Calculated properties

Compound & Space group & System & Functional & Remark & Result & measured \\
\hline
Zn4S3Te & R3m & neutral vacancy on the sulfur sublattice (V_{S}) (site 5 of 6), 48-atom supercell & HSE06 hybrid DFT & - & computed widest gap near the Fermi level 0.844 eV; computed gap between filled and empty levels 0.844 eV & - \\
In2Al4AsSb5 & P1 & neutral vacancy on the aluminum sublattice (V_{Al}) (site 4 of 4), 24-atom supercell & HSE06 hybrid DFT & - & computed widest gap near the Fermi level 0.461 eV; computed gap between filled and empty levels 0.000 eV & - \\
Ga7AlN6P2 & Pm & neutral aluminum-on-gallium antisite defect (Al_{Ga}) (site 5 of 5), 32-atom supercell & mBJ & - & computed widest gap near the Fermi level 0.714 eV; computed gap between filled and empty levels 0.714 eV & - \\
Pb2HfSnO6 & R3 & neutral hafnium-on-lead antisite defect (Hf_{Pb}) (site 1 of 2), 30-atom supercell & TM & - & computed widest gap near the Fermi level 1.990 eV; computed gap between filled and empty levels 1.990 eV & - \\
Cs2CuAuBr6 & I4/mmm & potassium on the cesium site (K_{Cs}), 1-in-8 replacement & HSE06 hybrid DFT & - & computed widest gap near the Fermi level 2.084 eV; computed gap between filled and empty levels 1.496 eV & - \\
Li3SbS3 & R-3 & - & DFT (PBEsol) & - & computed widest gap near the Fermi level 2.005 eV; computed gap between filled and empty levels 2.005 eV & - \\
Cs2RbOCl & Cmcm & - & HSE06+SOC & - & computed widest gap near the Fermi level 2.300 eV; computed gap between filled and empty levels 2.300 eV & - \\
La3CrAlS7 & P63 & As substituting for S (site 1 of 3), 1 in 14 & HISS & - & computed widest gap near the Fermi level 1.149 eV; net spin moment of the cell 7 μB; largest spin moment on one atom 3.436 μB & - \\
PtNi3O6 & R3 & neutral vacancy on the nickel sublattice (V_{Ni}) (site 3 of 3), 40-atom supercell & r²SCAN50 & doubtful & computed widest gap near the Fermi level 2.389 eV; computed gap between filled and empty levels 2.389 eV; net spin moment of the cell 0.000 μB; largest spin moment on one atom 1.827 μB & - \\
Cd2Zn2SSe3 & P3m1 & - & DFT (PBEsol) & - & computed widest gap near the Fermi level 0.802 eV; computed gap between filled and empty levels 0.802 eV & - \\
Mg2Cd3Zn3O8 & Pm & neutral magnesium self-interstitial (Mg_{i}), 32-atom supercell & optB88-vdW & - & computed widest gap near the Fermi level 0.516 eV; computed gap between filled and empty levels 0.516 eV & - \\
SrSiO3 & Pm-3m & - & DD-PBE0 & - & computed widest gap near the Fermi level 5.801 eV; computed gap between filled and empty levels 5.801 eV & - \\
CuAlBr4 & P-42c & - & HSE06 hybrid DFT & - & computed widest gap near the Fermi level 3.950 eV; computed gap between filled and empty levels 3.950 eV & optical gap 4.39 eV (powder, diffuse reflectance onset) \\
Cs3GaF6 & R-3 & Cl substituting for F, 1 in 24 & r²SCAN+rVV10 & - & computed widest gap near the Fermi level 5.985 eV; computed gap between filled and empty levels 5.985 eV & - \\
Pb6S5Te & P-3m1 & bismuth on the sulfur site (Bi_{S}) (site 2 of 3), 1-in-15 replacement & SOGGA & doubtful: the moment doesn't fit the electron count, so bands are partly filled on this k-mesh & computed widest gap near the Fermi level 0.289 eV; computed gap between filled and empty levels 0.000 eV & - \\
RbVOBr4 & C2 & neutral oxygen self-interstitial (O_{i}), 28-atom supercell & LDA+U & - & computed widest gap near the Fermi level 0.929 eV; computed gap between filled and empty levels 0.929 eV & - \\